DFT results

CdCoTe₂ (Cm, #8)
functional: PET-OMat-S (machine-learned potential)
remark: doubtful
G_H: 12.93 GPa
Young's modulus (Voigt–Reuss–Hill average): 34.82 GPa
Γ-point frequency of the computational cell's topmost phonon branch: 190.5 cm^-1
Hill-averaged Poisson ratio: 0.346
aggregate compressional wave velocity V_P: 3.091 km s⁻¹
polycrystalline shear wave velocity: 1.498 km s⁻¹

rhombohedral Bi2Se3 (R-3m)
functional: PBE+D3(BJ)
ΔE_f: -0.40 eV/atom
experiment: formation enthalpy -139.6 kJ/mol (powder, 298 K, EMF of concentration cells)

ZrSi₃C₂Ge₂ (Pm, #6)
functional: DFT-PBE
ΔE_f: -0.02 eV/atom

FePt₂Ni (P4/mmm, #123)
functional: DFT-PBE
a: 2.717 Å
c-axis length: 7.418 Å
density ρ: 15.30 g/cc
mean nearest-neighbour (NN) spacing: 2.669 Å
experiment: a = 3.871, c = 3.635 Å (ferronickelplatinum), density 15.39 g/cm³ (ferronickelplatinum, calculated from X-ray cell)

rutile titania (P4₂/mnm, #136), pressure: 12 GPa
functional: DFT-PBE
remark: doubtful
low-frequency dielectric constant: 176.9
experiment: TiO2 (rutile, P42/mnm) at ambient pressure: static permittivity 100 (298 K)

4H-silicon carbide, initially P63mc
functional: rSCAN
remark: doubtful: it includes the strain energy of another functional's geometry
structural energy difference relative to the C2 form: -818.8 meV atom⁻¹

Ga₃PSb₂ (P3m1, #156)
functional: PET-OMat-S (machine-learned potential)
ΔE_f: -0.17 eV/atom

eta2-AlCu, biaxially strained by +1.2% in the (001) plane
functional: DFT (LDA)
mean atomic volume: 13.5 Å³ per atom
experiment: unstrained AlCu (C2/m): volume 14.03 Å³/atom (diffraction)

ZnPdO₂ (Pmna, #53), biaxially strained by -2% in the (010) plane
functional: DFT-PBE
a: 5.267 Å
cell parameter along the b axis: 4.425 Å
c-axis length: 4.274 Å
density ρ: 6.794 g/cc
mean nearest-neighbour (NN) spacing: 2.023 Å
shortest Zn nearest-neighbour distance: 2.028 Å

white tin (tin), biaxially strained by +1.5% in the (001) plane
functional: CHGNet 0.3.0 (machine-learned potential)
total energy per atom referenced to zero strain: 1.261 meV atom⁻¹
⟨σ_∥⟩ (tension positive): 0.437 GPa

V₂CSi (R3̄m, #166), biaxially strained by +1.5% in the (0001) plane
functional: DFT-PBEsol
a: 2.914 Å
c-axis length: 18.80 Å
density ρ: 5.114 g/cc
mean nearest-neighbour (NN) spacing: 2.166 Å
shortest Si nearest-neighbour distance: 2.646 Å
distance from Si to its farthest first-shell neighbor: 2.914 Å

TaTi3Si4 (Pmmm), +0.8% uniaxial strain along [100]
functional: DFT-PBEsol
a: 3.583 Å
cell parameter along the b axis: 4.310 Å
c-axis length: 7.521 Å
density ρ: 6.246 g/cc
mean nearest-neighbour (NN) spacing: 2.589 Å
shortest Ti nearest-neighbour distance: 2.571 Å